Simulation summary

* ferroelectric LiNbO3 in R3c, started as Cc: PBE volume per atom 10.9 Å3/atom [expt.: volume = 10.62 Å³/atom (diffraction)]
* ordered GeSe₀.₅Te₀.₅ in Cm, -2% biaxial strain in the (010) plane: r2SCAN volume per atom 25.0 Å3/atom
* NbSnS₄ (niobium tin sulfide) in P6̄m2: r²SCAN+D3(BJ) average DOS within approximately ±0.2 eV of the Fermi level 0.604 states/eV per atom
* zirconium disulfide in Fm3̄m: LDA (VWN) mean Fermi velocity ⟨vF⟩ 3.439 10⁵ m/s
* Ru-Pt-Ni compound Ru₂PtNi in P2/m, at 5 GPa: r2SCAN volume per atom 13.1 Å3/atom
* ordered Si₂.₅Ge₀.₅P₄ in Pm: PBE volume per atom 20.7 Å3/atom
* Ge2N2O in Cmc21: PBE (remark: doubtful: it includes the strain energy of another functional's geometry) ΔEf -0.54 eV/atom
* NiAs-type MnSe in P63/mmc, +1% uniaxial strain along [1-100], other dimensions held: PBE net magnetization 0.00 μB per atom
* K₂SnWO₆ (potassium tin tungsten oxide) in P4/mmm: TPSS volume per atom 13.1 Å3/atom
* CuHFCl in R3m, -1% biaxial strain in the (0001) plane: r²SCAN+D4 (remark: doubtful) hole conductivity effective mass (directional harmonic mean) 0.976 m_e
* Zn₅Ge₃O₈ in Cm, on the lattice of Sn5Ge3O8: HSE03 theoretical E_gap 0.00 eV
* CrMoN2 in P-3m1: SevenNet-l3i5 (machine-learned potential) minimum optical phonon frequency ω_min at the Γ point (imaginary modes negative) 81.64 1/cm
* ordered W₀.₅Mo₀.₅O₃ in Pm, +1.5% biaxial strain in the (001) plane: r2SCAN theoretical E_gap 1.93 eV
* CrFeB₈ (chromium iron boride) in P2/m, +3% uniaxial strain along [100], other dimensions held: PBEsol average nearest-neighbor distance 1.779 angstrom, shortest Cr–neighbor distance in the first coordination shell 2.036 angstrom, longest Cr bond length in the first coordination shell 2.268 angstrom
* cubic rubidium hexaiodostannate: PBE ΔEf -1.01 eV/atom
* Mn-Co-Ni compound Mn₃Co₂Ni₇ in P2/m, -0.8% biaxial strain in the (001) plane: PBEsol net magnetization 1.09 μB per atom
* Mg₂TiSnO₆ (magnesium titanium tin oxide) in R3: PBEsol (remark: doubtful) hole conductivity effective mass (directional harmonic mean) 1.730 m_e
* V4AlSe8 in F-43m, on the lattice of V4AlS8: PBEsol net magnetization 0.00 μB per atom
* barium titanate in Pm3̄m, on the lattice of SrTiO3: vdW-DF-cx minimum optical phonon frequency ω_min at the Γ point (imaginary modes negative) 109.9 1/cm
* manganese sulfide in Cmc2₁: MACE-MPA-0 (machine-learned potential) (remark: doubtful) volume per atom 23.0 Å3/atom [expt.: MnS (F-43m): volume = 21.95 Å³/atom (diffraction)]
* gallium(II) sulfide, nanosheet, +2.4% biaxial strain in its plane: r2SCAN E_vac − E_VBM 6.37 eV
* In₇AlP₇As in Pm, +1% biaxial strain in the (001) plane: r2SCAN longest In bond length in the first coordination shell 2.631 angstrom, strain along the (001) plane normal -0.557 %
* scandium monoselenide in P3̄m1, -2% biaxial strain in the (0001) plane: LDA average DOS within approximately ±0.4 eV of the Fermi level 0.463 states/eV per atom
* SrPbZr₂O₆ (strontium lead zirconium oxide) in Pmm2: LDA ΔEf -3.25 eV/atom